First-principles data

GGA-PBEsol gives cubic Laves phase LaIr$_2$ (uniaxial strain ∥ [110]: +2.4%) a density of states within about 0.2 eV of the Fermi energy of 0.559 states/eV per atom, an energy relative to the unstrained structure of 6.573 meV per atom and a uniaxial tensile stress (negative in compression) of 4.625 GPa. DFT-LDA gives InGaAlP3 (P3m1) a m$_e$* of 0.12 m_0. GGA-PBE predicts that Ba$_2$HfZrO$_6$ (P4/mmm, tetragonal) (at 12 gigapascals) has a volume per atom of 14.0 Å3/atom. GLLB-SC predicts that barium strontium hafnium oxide (BaSrHf2O6) (P4/mmm) (shear strain of +3% between the [110] and [001] directions) (remark: doubtful: the result may have an error that comes from the set-up or the analysis) has a m$_e$* of 0.56 m_0. PET-OMat-S (machine-learned potential) gives CrTiCN (R3m, rhombohedral) an elastic tensor component C$_{44}$ of 81.62 GPa, a ν$_{VRH}$ of 0.294, a polycrystalline P-wave velocity of 7.999 km/s, a polycrystalline transverse sound velocity of 4.317 km/s and a Debye temperature from elastic constants of 679.6 K. AM05 gives SrAl$_2$TiO$_6$ (R32, rhombohedral) a direction-averaged hole mass m$_h$ (harmonic mean) of 1.292 m_0. GGA-PBEsol gives Ca2Ag2CTe (P-6m2) a volume per atom of 21.6 Å3/atom. r2SCAN meta-GGA gives Ba$_2$ZrPbO$_6$ (Fm$\bar{3}$m, cubic) ((111)-plane biaxial strain: +1.5%) a m$_e$* of 0.37 m_0. rev-vdW-DF2 gives GaBNP (P3m1, trigonal) an a-axis length of 2.594 Å, a cell length c of 9.145 Å, a volumetric mass density of 3.912 g/cc, a mean nearest-neighbor separation of 2.046 Å, a distance from phosphorus to the closest atom in its first coordination shell of 2.594 Å and a largest P–ligand distance in the first coordination shell of 2.765 Å. PW91 predicts that La$_2$Au$_4$AgPb (R$\bar{3}$m, rhombohedral) (lattice fixed to that of La$_2$Au$_4$AgGa) has a density of states within about 0.2 eV of the Fermi energy of 0.408 states/eV per atom. r2SCAN+rVV10 predicts that Al$_3$PAsSb (Imm2, orthorhombic) has a formation energy per atom of -0.48 eV atom⁻¹. PBEsol+D3(BJ) predicts that SrPbBr4 (P4/nmm) (remark: doubtful: it includes the strain energy of another functional's geometry) has a formation energy per atom of -1.63 eV atom⁻¹. GGA-PBEsol gives TiMoSeS (P3m1) (+1.5% uniaxial strain along [11-20], other dimensions held) a density of states within about 0.2 eV of the Fermi energy of 0.721 states/eV per atom, an average Fermi velocity of 3.690 10⁵ m/s, an energy relative to the unstrained structure of 2.328 meV per atom and a uniaxial tensile stress (negative in compression) of 3.437 GPa. rev-vdW-DF2 predicts that GeZnO$_2$ (P4/nmm, tetragonal) has a volumetric mass density of 4.707 g/cc, a mean nearest-neighbor separation of 2.063 Å, an a-axis length of 3.843 Å, a cell length c of 8.124 Å and an average nearest-neighbor distance at the 4-coordinate Ge site of 2.131 Å. DFT-LDA gives SrPb$_3$ (Pm$\bar{3}$m, cubic) ((001)-plane biaxial strain: -3%) (remark: doubtful) a density of states within about 0.2 eV of the Fermi energy of 0.446 states/eV per atom and an average Fermi velocity of 5.068 10⁵ m/s. PBE+D3(BJ) gives sodium chloride a ν$_{VRH}$ of 0.253, a polycrystalline P-wave velocity of 4.736 km/s, a polycrystalline transverse sound velocity of 2.723 km/s and a Debye temperature from elastic constants of 323.3 K. In experiments on it, the Poisson's ratio is 0.26 (single crystal, 300 K, isotropic average of handbook single-crystal elastic constants), the longitudinal speed of sound is 4.666 km/s (isotropic speed), the transverse speed of sound is 2.63 km/s (halite, isotropic polycrystalline average) and the Debye temperature is 300 K (calorimetric). GGA-PBEsol gives GeSiO$_4$ (C222$_1$, orthorhombic) a theoretical E$_g$^dir of 3.985 eV. PET-MAD-S 1.6 (machine-learned potential) gives YSc$_2$GaN$_4$ (P4/mmm, tetragonal) ((001)-plane biaxial strain: -1.5%) a volume per atom of 11.7 Å3/atom. GW (G0W0 from PBE) predicts that Cd2SSe (P-4m2) (+3.6% shear strain between [100] and [001]) has a theoretical E$_g$^dir of 1.514 eV. GFN1-xTB (tight binding) predicts that ZnGa$_6$SiN$_8$ (Pm, monoclinic) has a G$_{Hill}$ of 50.13 GPa, a Young's modulus (Voigt–Reuss–Hill average) of 127.9 GPa, a ν$_{VRH}$ of 0.275, a polycrystalline P-wave velocity of 5.640 km/s, a polycrystalline transverse sound velocity of 3.140 km/s and a Debye temperature from elastic constants of 445.8 K. MACE-MPA-0 (machine-learned potential) gives silica (Ima2, orthorhombic) ((100)-plane biaxial strain: +2.25%, cell clamped out of plane) (remark: doubtful) an energy relative to the unstrained structure of 3.399 meV per atom and an average in-plane stress (tensile positive) of 1.383 GPa. GGA-PBEsol predicts that Tl$_2$Ag$_2$SnS$_4$ (Ibam, orthorhombic) has a theoretical energy band gap of 0.97 eV. GGA-PBE gives YScGaN$_3$ (P3m1, trigonal) ((0001)-plane biaxial strain: -0.75%) an a-axis length of 3.243 Å, a cell length c of 7.806 Å, a volumetric mass density of 5.735 g/cc, a mean nearest-neighbor separation of 2.255 Å, a distance from scandium to the closest atom in its first coordination shell of 2.242 Å and a largest Sc–ligand distance in the first coordination shell of 2.294 Å. PBE+D3(BJ) gives Hf$_3$TiS$_8$ (P2/m, monoclinic) a volumetric mass density of 5.615 g/cc, a mean nearest-neighbor separation of 2.487 Å, an a-axis length of 8.364 Å, a cell parameter along the b axis of 3.548 Å, a cell length c of 8.390 Å and a conventional unit-cell parameter β of 94.13 deg.